Calculated properties

Crystal  Space group  experiment  Functional  Volume [Å³ per atom]
B2 MgAu  Pm-3m  volume = 17.48 Å³/atom (diffraction)  r²SCAN  17.4